Simulation summary

When RbMnZrF7 (Cmcm) is calculated with DFT (r2SCAN), the volume is 15.1 Å³/atom. As measured, RbMnZrF7 (P21/m) has a volume of 15.07 Å³/atom (293 K, diffraction). When UZrO4 (P4/mmm, No. 123) is calculated with DFT (r2SCAN), the capacity for Li down to 0.05 V is 273 mAh/g and the change of volume with Li down to 0.05 V is 47 %. We ran DFT (r2SCAN) on NpSc2Hf2Pt5 (Cmcm) and found that its largest atomic moment is 3.42 μB, its magnetisation is 0.00 T, its size of the spin polarisation at Fermi level is 0.0 % and its lead of parallel spins over the best other order is -28.3 meV per magnetic atom. We ran hybrid DFT (HSE06) on U3Sb2N2 (I4/mmm) and found that its theoretical band gap is 0.00 eV. We ran DFT (PBE) on Sr2CoReO6 (I4/m, No. 87) and found that its theoretical least direct gap is 0.22 eV. We ran DFT (r2SCAN) on LaMnSiSb (I4/mmm, No. 139) and found that its density is 5.95 g/cm³, its energy above competing phases is 248 meV/atom, its cohesive energy is 4.28 eV/atom and its states at Fermi level is 0.41 per eV per atom. When Sr2MnRhO6 (Cmc2_1, No. 36) is calculated with DFT (r2SCAN), the largest atomic moment is 2.39 μB, the magnetisation is 0.19 T and the lead of parallel spins over the best other order is 44 meV per magnetic atom. When YWB2 (Pnma, No. 62) is calculated with DFT (PBE), the formation energy is -0.42 eV/atom. We ran r2SCAN, from the Fermi surface on L10 TiGa (P4/mmm) and found that its mean plasma frequency is 5.04 eV. When Heusler Ir2MnGa is calculated with r2SCAN with spin-orbit coupling in second variation, the orbital moment of the most magnetic atom in r2SCAN is 0.054 μB. We ran DFT (r2SCAN) on RaBaReO4 (I4mm) and found that its net magnetic moment is 0.00 μB/atom. When KPuO2(CO3) (P6_3/mmc, No. 194) is calculated with DFT (r2SCAN), the largest atomic moment is 2.42 μB, the magnetisation is 0.00 T and the lead of parallel spins over the best other order is -1 meV per magnetic atom.